First-principles data

| crystal | space group | case | expt. | method | remark | highest-frequency Γ mode without LO–TO splitting [cm⁻¹] |
|---|---|---|---|---|---|---|
| Ag₂CdSiS₃Te | Cm, monoclinic | - | - | r2SCAN | without LO-TO splitting | 499 |
| ordered Ga₀.₂₅Al₀.₇₅As₀.₂₅Sb₀.₇₅ | R3m, rhombohedral | [11̄00] axis strained uniaxially by -1.5% | - | PBEsol | without LO-TO splitting | 353 |
| ordered Si₀.₅Ge₀.₂₅Sn₀.₂₅ | Cm, monoclinic | uniaxial ε_[010] = -1.5%, ε_⊥ = 0 | - | PBEsol | without LO-TO splitting | 438 |
| ScIrGa₂ | Cmcm, orthorhombic | [010] axis strained uniaxially by -3% | - | PBEsol | without LO-TO splitting | 248 |
| SnSi₄Ge₂C | Pm, monoclinic | (001) biaxial strain, ε = +1% | - | PBEsol | without LO-TO splitting | 742 |
| L21 MnPd₂In | - | (001) biaxial strain, ε = +1.5% | - | r2SCAN | without LO-TO splitting | 186 |
| Rb₂SiP₂ | Ibam, orthorhombic | - | - | PBEsol | without LO-TO splitting | 477 |
| Zn7S5Te2 | R3m | - | - | PET-MAD-S 1.6 (machine-learned potential) | without LO-TO splitting | 337 |
| Na₂AgCl₃ | Immm, orthorhombic | (001) biaxial strain, ε = +1% | - | PBEsol | without LO-TO splitting | 182 |
| SnZnSe₂ | R3m, rhombohedral | - | - | LDA | without LO-TO splitting | 251 |
| β-Sn | - | (100) biaxial strain, ε_∥ = +1.6%, ε_⊥ = 0 | unstrained Sn (β-Sn, I41/amd): highest zone-centre phonon 132.5 cm⁻¹ (Γ5 mode, neutron scattering) | MACE-MPA-0 (machine-learned potential) | without LO-TO splitting | 101 |
| InAl₅As₃P₃ | P3m1, trigonal | (0001) biaxial strain, ε = -3% | - | GFN1-xTB (tight binding) | without LO-TO splitting | 442 |
| NiAuAg₂ | R3m, rhombohedral | - | - | PBEsol | without LO-TO splitting | 237 |
| ordered Sc₃Pd₂Al₀.₅In₀.₅ | I4/mmm, tetragonal | - | - | PBEsol | without LO-TO splitting | 273 |
| InGa3Te2S2 | P3m1 | at 1.5 GPa | - | rVV10 | without LO-TO splitting | 286 |
| TiNbVW | F4̄3m, cubic | - | - | MACE-MPA-0 (machine-learned potential) | without LO-TO splitting | 250 |
| zincblende AlSb | - | [111] axis strained uniaxially by -2% | unstrained AlSb (F-43m): highest zone-centre phonon 319 cm⁻¹ (infrared reststrahlen reflectivity) | r2SCAN | without LO-TO splitting | 323 |
| La₃In₂Ge | P3̄m1, trigonal | - | - | PBEsol | without LO-TO splitting | 146 |
| cubic BaOsO₃ | - | P = 8 GPa | - | BEEF-vdW | without LO-TO splitting | 588 |
| SrHSCl | P63mc | - | - | PBEsol | without LO-TO splitting | 2632 |
| HfMo5Ga2 | P-4m2 | on the lattice of HfCr5Ga2 | - | PET-OMat-S (machine-learned potential) | without LO-TO splitting | 366 |
| ZnSiO₃ | Pm3̄m, cubic | - | - | LDA | without LO-TO splitting | 876 |
| ordered Cd₀.₂Zn₀.₈S₀.₆Te₀.₄ | Imm2, orthorhombic | - | - | PET-OMat-S+D3(BJ) (machine-learned potential) | without LO-TO splitting | 299 |
| ordered Cs₂NaP₀.₅As₀.₅ | P6̄m2, hexagonal | - | - | PBEsol | without LO-TO splitting | 160 |
| L12 TiAl₃ | - | [110], [001] shear strain component = +1.5% | - | PET-MAD-S 1.6 (machine-learned potential) | without LO-TO splitting | 366 |
| Cu₂TlBSe₄ | I4̄, tetragonal | - | - | PBEsol | without LO-TO splitting | 518 |
| ordered GaMo₀.₅W₀.₅O₄F | P4̄m2, tetragonal | [100] axis strained uniaxially by +0.8% | - | HSE06 | without LO-TO splitting | 1045 |
| TiPt6Pd | P4/mmm | -1% biaxial strain in the (001) plane | - | PBEsol | without LO-TO splitting | 212 |
| Na₂CuAsS₄ | I4̄2m, tetragonal | with the lattice vectors of Na₂CuSbS₄ | - | HSEsol | without LO-TO splitting | 394 |
| wurtzite MgTe | P63mc | - | - | PBEsol | without LO-TO splitting | 260 |
| PdPbF₆ | R3̄, rhombohedral | (0001) biaxial strain, ε = -1% | - | PBEsol | without LO-TO splitting | 548 |
| Sr2Ca2Mg2AsP3 | Cm | +2.25% shear strain between [001] and [010] | - | HSE06 | without LO-TO splitting | 344 |